DFT results

CaCu5-type YCo₅; r2SCAN; density of states within about 0.4 eV of the Fermi level: 1.088 states/eV per atom; spin polarisation near the Fermi level: -71.19 %; largest spin moment on one atom: 1.861 μB [experimental value: ordered moment = 1.72 μB (for Co, polarized neutron diffraction)]
Ca₃MnNiO₆ [No. 167]; r2SCAN (remark: not the ground state); lattice constant a: 9.102 Å; lattice constant c: 10.49 Å [experimental value: a = 9.096, c = 10.567 Å (K4CdCl6 type)]
NiCuAl₂ [No. 225], (110) surface plane, 4.1 Å thick film; HSE06; density of states within about 0.2 eV of the Fermi level: 0.240 states/eV per atom
Co₃Ni₃Cu₄ [No. 156]; HSE06; density of states within about 0.4 eV of the Fermi level: 0.333 states/eV per atom; spin polarisation near the Fermi level: -31.10 %; largest spin moment on one atom: 2.155 μB